Computed values

At the hybrid DFT (HSE06) level, Cu4Ni (I4/m, #87) shows a calculated band gap of 0.00 eV. As measured, Cu0.8Ni0.2 (alloy) has a band gap of 0 eV (metallic, no gap).
According to r2SCAN+rVV10, the (110) surface plane of MnCoO4 (Imma, #74) (film thickness 4.0 Å) (remark: doubtful: the run may have ended in a false, metastable or unconverged electronic or spin state) has a net moment of 0.67 μB/atom.
According to r2SCAN+D3(BJ)-ATM, the (11-20) surface plane of In5N3P2 (R3m, #160) (film thickness 7.5 Å) has an electron affinity of 4.59 eV.
According to DFT (LDA), the (010) surface plane of Ag2TeS2Se (Cmc21, #36) (film thickness 12.6 Å) has an electron affinity of 4.45 eV.
At the PET-OMAD-S (machine-learned potential) level, Zr2S (Cmcm, #63) shows a volume of 19.7 Å³/atom.
At the WC level, the (110) surface of ScNbO4 (C2/m) (7.4 Å film) shows an ionization energy of 7.07 eV.
According to DFT (PBEsol), lanthanum monogermanide (Cmcm, #63) has an energy of formation of -0.89 eV/atom.
At the HSE12s level, NiRhF6 (R-3, #148) shows a largest spin moment on one atom of 1.831 μB.
At the hybrid DFT (HSE06) level, Sr2Pb4I5Br7 (Pm, #6) (remark: doubtful: it includes the strain energy of another functional's geometry) shows an energy of mixing from SrPb2Br6 and SrPb2I6 in the R-3m structure of 7.462 meV/atom.
At the DFT (PBEsol) level, Sr_{Y} in rock-salt yttrium nitride (Fm-3m, #225) (3.7% Sr doping) shows a calculated gap between filled and empty levels of 0.000 eV.
At the DFT (PBEsol) level, neutral V_{Sc} in ScCu2O4 (I41/a, #88) (cell size N_atoms = 28) shows a density of states within about 0.4 eV of the Fermi level of 0.322 states/eV per atom, a net spin moment of the cell of 0.000 μB and a largest spin moment on one atom of 0.000 μB.
At the AM05 level, neutral V_{Al} (next to 10 Al and 2 Cr) in CrAl7 (Fm-3m, #225) (cell size N_atoms = 32) shows a density of states within about 0.4 eV of the Fermi level of 0.490 states/eV per atom, a spin polarisation near the Fermi level of 6.69 % and a largest spin moment on one atom of 2.946 μB.
At the hybrid DFT (HSE06) level, Si_{O} (site 3 of 4) in yttrium indium oxide (P63cm, #185) (1/18 substitution) shows a substitution energy of 8.85 eV.
According to hybrid DFT (HSE06), the (101) surface plane of digallium pentatelluride (I4/m, #87) (film thickness 20.6 Å) has an ionization energy of 5.57 eV.
According to hybrid DFT (HSE06), neutral Zr_{i} in strontium zirconate (C2/m, #12) (cell size N_atoms = 40) (remark: doubtful: the moment doesn't fit the electron count, so bands are partly filled on this k-mesh) has a calculated widest gap near the Fermi level of 3.065 eV, a calculated gap between filled and empty levels of 0.000 eV, a net spin moment of the cell of 0.999 μB and a largest spin moment on one atom of 0.548 μB.
At the DFT (PBEsol) level, copper germanide (P63/mmc, #194) shows an energy of formation of -0.03 eV/atom.
According to MGGAC, a (010) slab of NbW2Mo (~9 Å thick, indexed on the ordered crystal's axes) has a work function of 4.71 eV.
According to EV93, Ag3P11 (Cm) has a calculated widest gap near the Fermi level of 0.961 eV and a calculated gap between filled and empty levels of 0.961 eV.
According to PET-OMat-S+D3(BJ) (machine-learned potential), Sn3GeS4Se4 (Pm, #6) has a bulk modulus of 34 GPa.
At the DFT (r2SCAN) level, the (110) surface plane of Mg5Sc4 (I4/mmm, #139) (film thickness 13.3 Å) shows a work function of 3.30 eV.
At the DD-RSH-CAM level, karrooite (MgTi2O5) (Cmcm) shows a calculated widest gap near the Fermi level of 6.056 eV and a calculated gap between filled and empty levels of 6.056 eV. In experiments on MgTi2O5 (Cmcm), the band gap is 3.4 eV (pseudobrookite).
At the SCAN+rVV10 level, neutral Se_{S} (site 2 of 4) in Hf3TaS4Se4 (Cm, #8) (cell size N_atoms = 24) shows a density of states within about 0.4 eV of the Fermi level of 0.262 states/eV per atom.
According to PET-OMat-S (machine-learned potential), La2RuIr3 (P63/mmc, #194) has an elastic constant C44 of 41.11 GPa, a Poisson's ratio (Hill average) of 0.339, a longitudinal speed of sound in a polycrystal of 4.143 km/s, a transverse speed of sound in a polycrystal of 2.043 km/s and an elastic Debye temperature of 254.9 K.
According to hybrid DFT (HSE06), a (110) film of LaNi3Zn2 (about 12 Å thick (on the ordered crystal's own axes), with Pt for the outermost Ni) has a work function of 3.84 eV.
According to HSE06+D3, a free-standing 2D crystal of SnGeS2Se2 (Cm, #8) (thickness 1 layer) has a cleavage energy of 0.22 J/m2.
According to hybrid DFT (HSE06), neutral Te_{Hg} in KNaHgTe2 (I-4m2, #119) (25 atoms per supercell, pure elements as reference) (remark: doubtful: it includes the strain energy of another functional's geometry) has a defect formation energy of 1.05 eV.
According to DFT (PBEsol), Ir_{Se} (site 2 of 2) in ε-gallium selenide (6.25% Ir doping) has a calculated widest gap near the Fermi level of 0.577 eV and a calculated gap between filled and empty levels of 0.000 eV. Experimentally, undoped GaSe (hexagonal layered, P-6m2) has a band gap of 2.01 eV (300 K, photoluminescence).
At the HSE12 level, the (010) surface plane of SrAuSbTe3 (P21/m, #11) (film thickness 11.0 Å) shows an ionization energy of 5.09 eV.
According to EAM (force field), the (100) surface plane of Fe2PdNi2 (P4/mbm, #127) (film thickness 13.5 Å) has a surface energy of 1.44 J/m2.
At the rMS-RPBEl level, the (001) surface plane of SnGe2 (C2/m, #12) (8.2 Å layer with hydrogen surface passivation) shows an electron affinity of 3.64 eV.
According to hybrid DFT (HSE06), a (11-20) slab of CoCu2Al (approximately 8 Å thick, with Sn on the outermost Al sites) has a density of states within about 0.2 eV of the Fermi level of 0.276 states/eV per atom, a spin polarisation near the Fermi level of -0.63 % and a largest spin moment on one atom of 1.919 μB.
At the DFT (LDA) level, a free-standing 2D crystal of Pt3S2Se4 shows an electron affinity of 4.66 eV.